revPBE gives vanadium disulfide (Pa-3) (+2% (001) biaxial strain, out-of-plane dimension fixed) a max. atomic spin moment m_s of 1.640 Bohr magnetons.
PBEsol predicts that Cr2HfN5Ti2 (R3m) (remark: doubtful: it includes the strain energy of another functional's geometry) has an enthalpy of formation of -1.6 eV per atom.
When unstrained PtS (tetragonal, B17, P42/mmc) is measured, the optical gap is 0.8 eV (polycrystal). GW (G0W0@PBE) gives cooperite (platinum(II) sulfide) (under biaxial strain of -1% in the (001) plane) a computed band-gap energy of 1.0 eV.
HSE06@PBE gives GaAl2Sb3 (I-4m2) a computed band-gap energy of 1.3 eV.
In the lab, NiSe (phase not stated) shows a density of 7.2 g/cm³ (300 K). PBE predicts that nickel selenide (R-3m) has a density ρ of 7.343 g/cc, a mean nearest-neighbour distance of 2.497 Å, a unit-cell parameter a of 3.528 Å, a c lattice constant of 8.665 Å and a Se-site bond length averaged over the 6 nearest neighbours of 2.497 Å.
In experiments on Si3N4 (amorphous), the electron mass is 0.5 m_e (film, approximate value). PBEsol gives beta-Si3N4 (P63/m) (+1% biaxial strain in the (11-20) plane) an electron band mass of 0.50 mₑ.
GFN1-xTB (tight binding) gives CoNi2Si6 (Immm) (under biaxial strain of -1.5% in the (001) plane) a cell volume per atom of 14 Å³ per atom.
In experiments on Tc (P63/mmc), the volume is 14.30 Å³/atom (diffraction). r2SCAN predicts that hcp Tc (P63/mmc) has a cell volume per atom of 14 Å³ per atom.
PBEsol predicts that BrCo2P (P-6m2) has a cell volume per atom of 14 Å³ per atom.
PBE gives Ge2TaV (R-3m) (remark: not the ground state) a density ρ of 9.135 g/cc, a mean nearest-neighbour distance of 2.554 Å, a unit-cell parameter a of 3.673 Å, a c lattice constant of 17.60 Å and a Ge-site bond length averaged over the 6 nearest neighbours of 2.580 Å.
PET-OMAD-S (machine-learned potential) predicts that AuO2Sc (R-3m) has a lowest optical phonon frequency at Γ (imaginary shown as negative) of 103.7 1/cm.
LDA gives NbS2Se2W (P3m1) (under biaxial strain of -1.6% in the (0001) plane) a density of states within about 0.2 eV of the Fermi energy of 0.455 states/eV per atom, a strain energy of 8.211 meV per atom and a mean in-plane stress (negative in compression) of -4.207 GPa.